{"formula": "normal spinel magnesium indium oxide", "xc": "r2SCAN", "electronic permittivity by r2SCAN": 3.67}
{"formula": "SrGe2 (strontium digermanide)", "sg": "#164", "case": "(01-11) slab", "xc": "r2SCAN", "work function [eV]": 3.72}
{"formula": "spinel cobalt chromite", "case": "temperature: 300", "xc": "HSE06", "remark": "without scattering by spins", "lattice thermal conductivity in its best direction at 300 K by the Boltzmann equation in HSE06 [W/(m K)]": 54.83, "mean lattice thermal conductivity with one isotope of each element at 300 K by the Boltzmann equation in HSE06 [W/(m K)]": 55.27, "lattice thermal conductivity along a at 300 K by the Boltzmann equation in HSE06 [W/(m K)]": 54.83, "lattice thermal conductivity along b at 300 K by the Boltzmann equation in HSE06 [W/(m K)]": 54.83, "lattice thermal conductivity along c at 300 K by the Boltzmann equation in HSE06 [W/(m K)]": 54.83}
{"formula": "Ge2SiP3", "sg": "#12", "xc": "r2SCAN+D4", "density [g/cm³]": 3.45, "energy above competing phases [meV/atom]": 25}
{"formula": "Au2Nd4O9", "sg": "#60", "case": "spin polarisation off", "xc": "r2SCAN", "density [g/cm³]": 8.38}
{"formula": "Al4SmSr", "sg": "#216", "xc": "linear response in r2SCAN", "electron-phonon coupling λ": 0.38}
{"formula": "NaNiSO4F", "sg": "#15", "xc": "r2SCAN+U with the gap of HSE06, with independent particles", "film's extinction coefficient k at 365 nm": 0.00, "film's refractive index n at 365 nm": 1.65}
{"formula": "Os2La5O12", "sg": "#12", "xc": "HSE06", "formation energy [eV per atom]": -2.72}
{"formula": "Ta3Zn3N", "sg": "Fd-3m", "xc": "r2SCAN", "net magnetic moment [μB per atom]": 0.00}
{"formula": "VSnO4", "sg": "#65", "xc": "Boltzmann equation in r2SCAN", "remark": "without scattering by spins", "ratio of the lattice thermal conductivity in r2SCAN at 300 K in the best direction to that in the worst": 1.88, "lattice thermal conductivity in r2SCAN at 300 K in the worst direction [W/(m K)]": 12.56, "mean lattice thermal conductivity at 300 K by the Boltzmann equation in r2SCAN [W/(m K)]": 18.36}
{"formula": "FeCo4Ni4", "sg": "I4/mmm", "xc": "r2SCAN", "density [g/cm³]": 9.05, "energy above competing phases [meV/atom]": 51, "cohesive energy [eV/atom]": 4.70, "states at Fermi level [per eV per atom]": 0.96}
{"formula": "RuIn3", "sg": "P42/mnm", "xc": "r2SCAN+rVV10", "volume [Å³ per atom]": 22.2}
{"formula": "Li2CdTiO4", "sg": "Pmn21", "xc": "HSE06", "computed band gap [eV]": 4.77}
{"formula": "(011)-oriented Ba4KO5 surface", "sg": "#71", "xc": "r2SCAN+rVV10", "work function [eV]": 3.24}
{"formula": "OsCa2NaO6", "sg": "#4", "xc": "r2SCAN", "formation energy [eV per atom]": -2.17}
{"formula": "NbSi", "sg": "#63", "xc": "r2SCAN", "density [g/cm³]": 6.55, "energy above competing phases [meV/atom]": 40, "cohesive energy [eV/atom]": 6.15, "states at Fermi level [per eV per atom]": 0.51}
{"formula": "BeGeAsP", "sg": "#9", "xc": "HSE06", "lattice thermal conductivity along a at 300 K by the Boltzmann equation in HSE06 [W/(m K)]": 51.92, "lattice thermal conductivity along b at 300 K by the Boltzmann equation in HSE06 [W/(m K)]": 50.37, "lattice thermal conductivity along c at 300 K by the Boltzmann equation in HSE06 [W/(m K)]": 55.40, "free path beyond which half of the heat is carried at 300 K by the Boltzmann equation in HSE06 [nm]": 467.1, "mean lattice thermal conductivity with one isotope of each element at 300 K by the Boltzmann equation in HSE06 [W/(m K)]": 57.41, "share of the heat-carrying phonons' scattering that is by four-phonon collisions at 300 K by the Boltzmann equation in HSE06 [%]": 5.3}
{"formula": "Ag3SbSe4", "sg": "#31", "xc": "r2SCAN", "electron-phonon coupling λ with 0.1 holes per atom in r2SCAN": 0.51, "logarithmic mean energy of the phonons that couple with 0.1 holes per atom in r2SCAN [meV]": 5.8, "superconducting temperature by anisotropic theory with 0.1 holes per atom in r2SCAN [K]": 0.8, "superconducting temperature with 0.1 holes per atom in r2SCAN [K]": 0.8}
{"formula": "L12 In3Yb", "xc": "the Boltzmann equation for a metal (on r2SCAN's electron-phonon coupling, with PBEsol's spin-orbit correction)", "ratio of the highest to the lowest resistivity by direction in r2SCAN, with any correction for spin-orbit coupling": 1.00}
{"formula": "La3GdO", "sg": "Pm-3m", "xc": "Boltzmann equation in r2SCAN", "share of the lattice thermal conductivity that is tunnelling between modes at 300 K by the Boltzmann equation in r2SCAN [%]": 1.63, "mean width of the phonons, as a share of their frequency, at 300 K by the Boltzmann equation in r2SCAN [%]": 1.20}
{"formula": "galena (lead(II) sulfide)", "xc": "HSE06 with spin-orbit coupling", "excess of the least direct gap over the band gap by HSE06 with spin-orbit coupling [eV]": 0.00, "narrowing of HSE06's band gap by spin-orbit coupling [eV]": 0.51}
{"formula": "MoErO4Br", "sg": "#2", "xc": "r2SCAN", "lattice thermal conductivity along a at 300 K by the Boltzmann equation in r2SCAN [W/(m K)]": 1.33, "lattice thermal conductivity along b at 300 K by the Boltzmann equation in r2SCAN [W/(m K)]": 1.03, "lattice thermal conductivity along c at 300 K by the Boltzmann equation in r2SCAN [W/(m K)]": 1.27, "free path beyond which half of the heat is carried at 300 K by the Boltzmann equation in r2SCAN [nm]": 10.3, "mean lattice thermal conductivity with one isotope of each element at 300 K by the Boltzmann equation in r2SCAN [W/(m K)]": 1.28, "share of the heat-carrying phonons' scattering that is by four-phonon collisions at 300 K by the Boltzmann equation in r2SCAN [%]": 20.2}
{"formula": "MoTe2 (molybdenum ditelluride)", "sg": "#11", "xc": "vdW-DF3-opt2", "formation energy [eV per atom]": -0.24, "experimental value": "formation enthalpy -84 kJ/mol (powder, 298.15 K, quoted from O'Hare and Hope)"}
{"formula": "AuSc3O", "sg": "#140", "xc": "r2SCAN+rVV10", "density [g/cm³]": 7.03, "energy above competing phases [meV/atom]": -84, "cohesive energy [eV/atom]": 5.67, "states at Fermi level [per eV per atom]": 0.24}